Compound, Space group, System, Functional, Remark, Result, experimental value
Ru3Sb4, C2/m, uniaxial [010] strain of +1.5%, PBEsol, -, lattice constant a 12.42 Å; lattice constant b 4.163 Å; lattice constant c 5.486 Å; density 9.568 g/cm³; mean distance to the nearest neighbour 2.637 Å; shortest distance from Sb to its first shell of neighbours 2.587 Å, -
PbZnS2, Cm, +1.5% (010) biaxial strain, LDA, -, electron effective mass 0.20 electron masses, -
CdSnSiGeO7, P1, +2% (001) biaxial strain, PBE, -, lattice constant a 4.908 Å; lattice constant b 5.658 Å; lattice constant c 5.499 Å; density 5.092 g/cm³; mean distance to the nearest neighbour 1.786 Å; shortest distance from O to its first shell of neighbours 1.636 Å, -
FeCo6Pt7, P4/mmm, -, PET-OMat-S (machine-learned potential), -, volume 13.5 Å³ per atom, -
HfTe2I2, -, 2D form, PBEsol, -, hole mass (harmonic mean over directions) 1.303 m_e, -
NiCuAl4, P4/mmm, -, PBE, -, volume 15.8 Å³ per atom, -
InSbTe3, -, "sheet, +2% biaxial strain in its plane", PBEsol, -, mean distance to the nearest neighbour 2.977 Å; height between the outermost atoms 6.910 Å; shortest distance from Sb to its first shell of neighbours 2.991 Å; longest distance from Sb to its first shell of neighbours 3.141 Å, -
NiAs-type BaO, P63/mmc, -, HSE06@PBE, -, computed smallest direct gap 3.971 eV, "BaO (NaCl type, Fm-3m): smallest direct gap = 3.98 eV (single crystal, 2 K, direct gap at X point)"
Cr3Si, Pm-3n, -, PBE, -, lattice constant a 4.511 Å; density 6.662 g/cm³; mean distance to the nearest neighbour 2.322 Å, "a = 4.56 Å, density = 6.5 g/cm³ (A15)"
ScAgBr4, P2/m, -1.6% uniaxial strain along [001], PET-MAD-S 1.6+D3(BJ) (machine-learned potential), -, "energy relative to the unstrained cell 0.846 meV/atom; uniaxial stress, positive in tension -0.581 GPa", -
PdFe2Pt4Ni5, Pmm2, -, LDA, -, magnetic moment 0.87 μB per atom, -
Ba2NbPbO6, P4/mmm, -, MACE-MPA-0 (machine-learned potential), -, elastic constant C44 42.16 GPa; Poisson's ratio (Hill average) 0.283; longitudinal speed of sound in a polycrystal 5.169 km/s; transverse speed of sound in a polycrystal 2.843 km/s; elastic Debye temperature 373.0 K, -
Mg6Zn2BN, P4/mmm, -, PBE, -, elastic constant C33 116.7 GPa; elastic constant C44 22.00 GPa, -
R8 Si, R-3, -, PET-OMat-S (machine-learned potential), -, shear modulus (Hill average) 55.10 GPa; Young's modulus (Hill average) 133.5 GPa; energy relative to the Cmcm structure 80.29 meV/atom; Poisson's ratio (Hill average) 0.212; Vickers hardness (empirical estimate) 8.320 GPa; longitudinal speed of sound in a polycrystal 7.679 km/s, "Si (Fd-3m): Young's modulus = 169 GPa (single crystal, bulk crystal), Poisson's ratio = 0.223 (isotropic aggregate from single-crystal data), Vickers hardness = 11.7 GPa (175 g load), longitudinal speed of sound = 8.43 km/s (approximate, anisotropic); Si (phase not stated): shear modulus = 66.5 GPa (isotropic average)"
SrNbO2Se, P4/mmm, at the lattice parameters of SrNbO2S, PBE, -, density of states within about 0.2 eV of the Fermi level 0.260 states/eV per atom, -
InGa2AlSb4, Pmm2, -, PBEsol, without LO-TO splitting, highest zone-center phonon 320 cm⁻¹, -
KLaSn2O6, P4/mmm, -, PBE, -, computed band gap 1.14 eV, -
PbSnO2, P4mm, "ε_biax = +3.6% in the (001) plane, all other strains zero", HSE06@PBE, -, computed band gap 1.84 eV, -
LuNbO4, P-4m2, at 4 GPa, r²SCAN, -, computed smallest direct gap 2.363 eV, -
Co5PdGe2Si, Amm2, at 3 GPa, PBEsol, -, density of states within about 0.2 eV of the Fermi level 0.880 states/eV per atom; spin polarisation near the Fermi level -45.05 %; largest spin moment on one atom 0.963 μB, -
YCu4Al8, I4/mmm, uniaxial [110] strain of -3%, PBE, -, lattice constant a 8.729 Å; lattice constant c 5.194 Å; density 4.693 g/cm³; mean distance to the nearest neighbour 2.614 Å; shortest distance from Al to its first shell of neighbours 2.539 Å; longest distance from Al to its first shell of neighbours 3.218 Å, "unstrained YCu4Al8 (CeMn4Al8 type, I4/mmm): a = 8.72, c = 5.16 Å"
TaWCo6, P-6m2, -, PET-OMat-S (machine-learned potential), -, bulk modulus 243 GPa, -
Li2Co3TaO8, R-3m, uniaxial [0001] strain of +1%, PET-MAD-S 1.6 (machine-learned potential), -, "energy relative to the unstrained cell 0.710 meV/atom; uniaxial stress, positive in tension 2.300 GPa", -
In3Ga2SbN6, P3m1, on the lattice of In3Ga2AlN6, LAK, -, computed band gap 0.00 eV, -
parascandolaite (KMgF3), -, "under uniaxial strain of +3% in the [110] direction, other dimensions fixed", PBEsol, -, computed smallest direct gap 7.171 eV, -
Y2CuO4, I4/mmm, -, r²SCAN, -, density of states within about 0.2 eV of the Fermi level 0.095 states/eV per atom, -
HgSiO3, R32, -, r2SCAN+D3(BJ), -, hole mass (harmonic mean over directions) 1.152 m_e, -
WMoN2, P3m1, "ε_biax = +3% in the (10-10) plane, all other strains zero", PBE, -, computed band gap 0.00 eV, -
SnBiSbS4, -, sheet, PET-MAD-S 1.6 (machine-learned potential), -, lowest optical phonon at the zone centre (negative if imaginary) 28.05 cm⁻¹, -
RbLi4La, P6/mmm, uniaxial [0001] strain of -3%, PBEsol, -, mean transverse strain 0.558 %, -
delafossite CuTaN2, R-3m, -0.8% (10-10) biaxial strain, PBE, -, volume 12.5 Å³ per atom, "unstrained CuTaN2 (R-3m): volume = 12.38 Å³/atom (293 K, diffraction)"
LaBO3, Pnma, -, PBEsol, without LO-TO splitting, highest zone-center phonon 1360 cm⁻¹, -